Calculated properties

Q: What does r2SCAN meta-GGA give for tetragonal Fe2Si2Yb (#139)?
A: The electronic density of states at the Fermi level N(E_F) is 0.87 per eV per atom.

Task: estimate the r2SCAN meta-GGA result for SmPdAs (P63mc).
Answer: ε_2^inter(3 eV) 10 and ε_2^inter(5 eV) 8.6

Task: estimate the r2SCAN meta-GGA result for tetragonal AuIn3Pd4 (#123).
Answer: Drude plasma energy ħΩ_p 6.61 eV, rms Fermi velocity ⟨v_F²⟩^(1/2) 9.11 ×10⁵ m/s, product of electrical resistivity ρ and carrier mean free path λ 10.5 ×10⁻¹⁶ Ω m², minimum unscreened plasma frequency 6.40 eV, maximum Drude plasma frequency 6.71 eV and electrical resistivity times electron mean free path (ρ·λ) for transport along the best axis 10.0 ×10⁻¹⁶ Ω m²

Task: estimate the r2SCAN meta-GGA result for Y4AsP2S (P2/m).
Answer: mean Bader atomic volume of yttrium 15.2 Å³, mean Bader atomic volume of arsenic 32.5 Å³, mean Bader atomic volume of phosphorus 30.7 Å³ and mean Bader atomic volume of sulfur 28.8 Å³

Task: estimate the r2SCAN meta-GGA result for Pd4AuAs (C2/m).
Answer: formation energy from the elements -0.24 eV per atom

Task: estimate the r²SCAN+rVV10 result for Cs3Hg2Br7 (Cmmm).
Answer: Bader partial charge averaged over Cs sites 0.86 e, Bader partial charge averaged over Hg sites 0.75 e and Bader partial charge averaged over Br sites -0.58 e

Task: estimate the r2SCAN meta-GGA result for cubic Ho3N4Y (#221).
Answer: Ho–N nearest-neighbor distance 2.43 angstrom and Y–N nearest-neighbor distance 2.43 angstrom

Task: estimate the r²SCAN+rVV10 result for monoclinic Ag2BiCsS3 (#14).
Answer: average volume per atom 26.2 Å3/atom
Experimentally, Ag2BiCsS3 (P21/c) has a volume of 26.34 Å³/atom (diffraction).